Formula  Symmetry  Case  Method  Remark  Computed band gap Eg [eV]  experiment
ScInAlGaO₆  R3  -  r2SCAN meta-GGA  -  4.0  -
ordered HgSe₀.₁₂₅S₀.₁₂₅Te₀.₇₅  Amm2  -  B3LYP  doubtful: the k-mesh, or the interpolation on it, may be too coarse  0.5  -
stishovite (SiO₂)  P4₂/mnm  -  HSE06@PBE  -  7.7  optical gap 8.75 eV (single crystal, 290 K, optical absorption threshold)
AlGa₂As₃  P3m1  -  r2SCAN meta-GGA  -  1.2  -
ordered W₀.₅Mo₀.₅SSe  Pm  -  optB86b-vdW  -  0.9  W0.5Mo0.5SSe (alloy, P63/mmc): optical gap 1.74 eV (nanostructure, UV-Vis absorbance)
InSe  R3m  isolated sheet, 2-layer stack  HSE06+D3(BJ)  -  1.8  InSe (R3m): band gap 1.48 eV (nanostructure, 5 layers, 300 K, Photoluminescence)
NiClI  R3m  isolated sheet, 1L  PBE+D3(BJ)  doubtful: the gap is so narrow that the bands may be crossed or inverted  0.1  -
NiAs₂  -  (111) slab, ~10 Å thick, outermost As replaced by Bi  r2SCAN meta-GGA  -  0.0  -